| compound | symmetry | method | electronic DOS in a window of about ±0.2 eV centered on the Fermi energy [states/eV per atom] | spin polarisation of the electronic states near the Fermi level [%] | largest local magnetic moment (spin contribution) [μ_B] | experiment |
|---|---|---|---|---|---|---|
| FePbO3 | #148 | TASK | 0.211 | 100 | 3.608 | FePbO3 (charge-ordered orthorhombic perovskite superstructure, Cmcm): ordered moment = 3.8 μB (for Fe, 2 K, neutron powder diffraction) |